Simulation summary

Q: What does hybrid DFT (HSE06) give for O6Pt3Zn (Cmmm)?
A: The calculated least direct gap is 1.28 eV.

Task: estimate the hybrid DFT (HSE06) result for phosphorus oxynitride (Cc).
Answer: calculated least direct gap 7.36 eV

Task: estimate the hybrid DFT (HSE06) result for AgAlMg2S4 (Pmn2_1).
Answer: calculated least direct gap 3.88 eV, calculated band gap with spin-orbit coupling 3.74 eV, density 2.92 g/cm³ and energy above competing phases -1 meV/atom

Task: estimate the hybrid DFT (HSE06) result for Pb4S5Sn (I4/mmm).
Answer: calculated least direct gap 0.44 eV, density 7.04 g/cm³ and energy above competing phases 22 meV/atom

Measurements on CdLi2S4Sn (Pmn21) find a band gap of 3.26 eV (orthorhombic).
Task: estimate the HSE06+D3 result for CdLi2S4Sn (Pmn2_1).
Answer: calculated least direct gap 3.20 eV, density 3.59 g/cm³ and energy above competing phases 1 meV/atom

Task: estimate the hybrid DFT (HSE06) result for silver orthovanadate (C2/c).
Answer: calculated least direct gap 2.46 eV and calculated band gap with spin-orbit coupling 2.04 eV

As measured, Cu2SiS3 (Cmc21) has a density of 3.81 g/cm³ (high-temperature form). As measured, Cu2SiS3 (Cc) has a band gap of 2.56 eV (powder).
Q: What does hybrid DFT (HSE06) give for Cu2SiS3 (Cmc21)?
A: The calculated least direct gap is 2.73 eV, the density is 3.89 g/cm³ and the energy above competing phases is -28 meV/atom.

Task: estimate the hybrid DFT (HSE06) result for CsO6Se2Y (Pa-3).
Answer: calculated least direct gap 5.57 eV and calculated band gap with spin-orbit coupling 5.50 eV

Task: estimate the HSE06+D3 result for Al2BiSb (I-42d).
Answer: calculated least direct gap 1.51 eV, calculated band gap with spin-orbit coupling 1.07 eV, density 5.46 g/cm³ and energy above competing phases 41 meV/atom

Q: What does hybrid DFT (HSE06) give for InAl3N4 (Cm)?
A: The calculated least direct gap is 3.57 eV, the density is 4.52 g/cm³ and the energy above competing phases is 102 meV/atom.

When InS (Pnnm) is measured, the smallest direct gap is 2.58 eV (orthorhombic, single crystal, 10 K, optical absorption) and the band gap is 1.9 eV (orthorhombic).
Q: What does hybrid DFT (HSE06) give for orthorhombic indium monosulfide?
A: The calculated least direct gap is 2.42 eV and the calculated band gap with spin-orbit coupling is 1.81 eV.

Task: estimate the DFT (r2SCAN) result for Cs4HfO4 (P2_1/c).
Answer: calculated least direct gap 3.49 eV

Task: estimate the hybrid DFT (HSE06) result for LiTl4F5 (I4/m).
Answer: calculated least direct gap 2.98 eV

Q: What does hybrid DFT (HSE06) give for MgN2Zr (I4_1/amd)?
A: The calculated least direct gap is 1.58 eV and the calculated band gap with spin-orbit coupling is 1.56 eV.

Task: estimate the hybrid DFT (HSE06) result for CuO2Rb3 (P2_1/c).
Answer: calculated least direct gap 3.00 eV, calculated band gap with spin-orbit coupling 3.00 eV, density 4.06 g/cm³ and energy above competing phases -75 meV/atom

Task: estimate the hybrid DFT (HSE06) result for ordered Hf0.75Ti0.25O2 (I-42m).
Answer: calculated least direct gap 5.32 eV